VRu3 (Pm-3m), on the lattice of VCo3
functional: r²SCAN
nearest-neighbor distance averaged over all atoms: 2.459 Å
mean bond length between the Ru site and its 12 nearest neighbours: 2.459 Å

Mg2MnBr6 (R-3)
functional: vdW-DF-C09
maximum atom-resolved spin moment: 4.596 Bohr magnetons

MgIn2Se2Te2 (C2)
functional: PBEsol
conduction-band effective mass: 0.13 m_0

Ba₂Pd₃O₅ (barium palladium oxide) (#65), at p = 5 GPa
functional: OFR2
theoretical electronic band gap: 0.00 eV

Pt₄Te (platinum telluride) (#114)
functional: LDA
remark: doubtful: the average over energy may be far from the value at the Fermi level itself, and can even change the other way
DOS near E_F (about ±0.2 eV): 0.544 states/eV per atom

intermetallic Pd₄CuAu (#12)
functional: optB86b-vdW
DOS near E_F (about ±0.2 eV): 1.382 states/eV per atom

intermetallic CeGa (#63)
functional: PBEsol+D3(BJ)
net magnetization: 0.41 μB/atom

Pb₅SiC₄ (#160)
functional: MS-PBEl
DOS near E_F (about ±0.2 eV): 0.382 states/eV per atom

intermetallic MnCo₂Ni₅ (#65)
functional: MEAM (force field)
mean atomic volume: 11.1 Å³ per atom

Cs₃KRb₂O₆ (cesium potassium rubidium oxide) (#44), (001) in-plane biaxial strain of -1.2%
functional: N12
conduction-band effective mass: 0.67 m_0

LiAg₂TaSe₄ (lithium silver tantalum selenide) (#111)
functional: AM05
lowest q = 0 optical phonon frequency ν_opt (minus sign if imaginary): 41.67 cm-1

Sc₂VAsO₈ (#82), +2% uniaxial deformation along [001], cell otherwise fixed
functional: DSH
theoretical electronic band gap: 5.38 eV

intermetallic ScCo₂ (#227)
functional: LDA
remark: doubtful
E_form: -0.46 eV atom⁻¹
measured: formation enthalpy -97.5 kJ/mol, or -0.337 eV per atom (give or take 0.022, by direct synthesis calorimetry)

CsIrS₂ (cesium iridium sulfide) (#194)
functional: r²SCAN
conduction-band effective mass: 0.42 m_0

scheelite zirconium germanate, (001) in-plane biaxial strain of -1.5%, no out-of-plane cell relaxation
functional: HSEsol
theoretical direct band gap: 6.094 eV

Co₂ScO₆ (cobalt scandium oxide) (#162), in the unit cell of Co₂BiO₆
functional: r²SCAN
nearest-neighbor distance averaged over all atoms: 1.897 Å
mean bond length between the Sc site and its 6 nearest neighbours: 2.179 Å